Calculated properties

Task: estimate the RPA@r2SCAN result for RhTa (space group P4/mmm) (remark: doubtful: it includes the strain energy of another functional's geometry).
Answer: formation energy -0.48 eV per atom

Task: estimate the PBEsol result for In2Au (space group Fm-3m) ((110) in-plane biaxial strain of +1.5%).
Answer: density of states within about 0.2 eV of the Fermi level 0.348 states/eV per atom, mean Fermi velocity 11.40 10⁵ m/s, energy relative to the unstrained cell 2.576 meV/atom and mean in-plane stress, positive in tension 1.429 GPa

Task: estimate the DD-r2SCANH result for C18H16Cl2N4Pd (space group P-1) (under 0.5 GPa).
Answer: computed smallest direct gap 5.685 eV

Task: estimate the PBEsol result for Ag2Pd5Te (space group I4mm) (remark: doubtful).
Answer: lattice constant c 5.784 Å and mean distance to the nearest neighbour 2.644 Å

Task: estimate the PET-OMat-S (machine-learned potential) result for AgAu (space group I41/amd) (optimized from an orthorhombic Fddd starting geometry).
Answer: bulk modulus 111 GPa

Q: What does PET-OMat-S (machine-learned potential) give for Ga3Rh2Fe (space group P4/mmm)?
A: The shear modulus (Hill average) is 78.10 GPa, the Young's modulus (Hill average) is 204.3 GPa, the elastic constant C11 is 279.6 GPa, the elastic constant C12 is 122.5 GPa, the elastic constant C13 is 125.2 GPa and the elastic constant C33 is 288.6 GPa.

Q: What does r2SCAN give for Al3Ga3InAs7 (space group R3m) ((0001)-plane biaxial strain: -2.25%, cell clamped out of plane)?
A: The hole mass (harmonic mean over directions) is 0.270 m_e, the energy relative to the unstrained cell is 13.92 meV/atom and the mean in-plane stress, positive in tension is -4.417 GPa.

Task: estimate the LDA result for L12 Fe3Ge ([001] axis strained uniaxially by -1%).
Answer: net magnetic moment 1.40 μB per atom
Measurements on unstrained Fe3Ge (Pm-3m) find a net moment of 1.65 μB/atom (by magnetisation measurements).

Task: estimate the r2SCAN result for Pd7PbP2 (space group I4/mmm) (+2.4% biaxial strain in the (001) plane).
Answer: strain normal to the (001) plane -2.178 %

Q: What does OFR2 give for Ni3AuInBi (space group P-6m2)?
A: The density of states within about 0.2 eV of the Fermi level is 0.573 states/eV per atom.

Q: What does SevenNet-0 (machine-learned potential) give for Ni7Re (space group Fm-3m)?
A: The lowest optical phonon at the zone centre (negative if imaginary) is 96.21 cm⁻¹.

Task: estimate the r2SCAN result for Ni2Mg (space group Fd-3m).
Answer: Poisson's ratio (Hill average) 0.281, longitudinal speed of sound in a polycrystal 6.173 km/s, transverse speed of sound in a polycrystal 3.408 km/s and elastic Debye temperature 484.1 K

Q: What does HSE06 give for AlCr2TaC2 (space group P63/mmc)?
A: The lowest optical phonon at the zone centre (negative if imaginary) is 49.04 cm⁻¹.

Q: What does r2SCAN+D3(BJ) give for InSnTe (space group R-3m)?
A: The formation energy is -0.29 eV per atom.

Task: estimate the r2SCAN0 result for C12H4Br4O2 (space group P21/c) (under 6 GPa).
Answer: computed band gap 1.95 eV

Task: estimate the PBEsol result for chalcopyrite CdSiAs2 (space group I-42d) (-2.25% biaxial strain in the (100) plane, other dimensions held).
Answer: computed smallest direct gap 0.871 eV
As measured, unstrained CdSiAs2 (chalcopyrite, I-42d) has a band gap of 1.55 eV (298 K, direct).